GW (G0W0@PBE) run on NaTaSO2 [P4/mmm, No. 123], +2% (110) biaxial strain, out-of-plane dimension fixed finished: computed band gap E_g = 2.3 eV
PBEsol run on NaVO2 [C2/m, No. 12], +2.4% (100) biaxial strain, out-of-plane dimension fixed finished: D(E) averaged from about 0.4 eV below to about 0.4 eV above E_F = 0.601 states/eV per atom, largest single-site spin moment (m_max) = 1.519 Bohr magnetons, strain energy = 10.51 meV/atom, ⟨σ_∥⟩ (tension positive) = 6.943 GPa; vs lab value: unstrained NaVO2 (C2/m): ordered moment 0.98 μB (powder, for V)
optB88-vdW run on Cu finished: bulk modulus = 138 GPa; vs lab value: bulk modulus 137 GPa
PBE run on HfTi2Si2 [I4/mmm], -1.2% biaxial strain in the (110) plane finished: lattice strain Δd/d_0 of the (110) planes = 0.990 %
PBE run on KSn2AsBr2 [P-6m2, No. 187] finished: volume = 32 Å³ per atom
SevenNet-l3i5 (machine-learned potential) run on FeCo5 [P-3m1] finished: E_f = 0.1 eV atom⁻¹
PBE run on FeSn2 [Fmmm, No. 69], +1% uniaxial strain parallel to [001] finished: distance from tin to the furthest atom in its first coordination sphere = 3.474 angstrom, average strain perpendicular to the loading direction = -0.192 %
LDA run on body-centered cubic Ag finished: volume = 16 Å³ per atom; vs lab value: Ag (Fm-3m): volume 17.05 Å³/atom (293 K, diffraction)
MACE-MPA-0 (machine-learned potential) run on h-GaTe (remark: doubtful: it includes the strain energy of another functional's geometry) finished: E_f = -0.4 eV atom⁻¹; vs lab value: GaTe (C2/m): formation enthalpy -78 kJ/mol (298 K, calorimetry)
PBEsol run on Ni2MnIn [Fm-3m] finished: E_f = -0.1 eV atom⁻¹; vs lab value: formation enthalpy -97.99 kJ/mol (298 K, direct reaction calorimetry)
PBEsol run on Ga2Te2ClI, sheet, +1.5% in-plane biaxial strain finished: harmonic average of the effective mass of holes over crystal directions = 0.375 m_0, strain energy = 1.995 meV/atom, average in-plane stress (tensile positive) = 0.656 N/m
r²SCAN+D3(BJ) run on HfSnS4 [P-3m1, No. 164], -1.6% uniaxial strain parallel to [11-20] finished: average strain perpendicular to the loading direction = 0.346 %
rev-vdW-DF2 run on Mo4Se5Te3 [Pm] finished: volume = 22 Å³ per atom
PBEsol run on CdGeCO [P3m1] finished: D(E) averaged from about 0.2 eV below to about 0.2 eV above E_F = 0.614 states/eV per atom, mean Fermi velocity ⟨v_F⟩ = 3.224 10⁵ m/s
PBE0@PBE run on YLuAl2O6 [I-42m, No. 121], external pressure of 10 GPa finished: computed minimum direct band gap = 6.375 eV
LDA run on Ga4Se3S [P-6m2, No. 187] finished: computed band gap E_g = 0.6 eV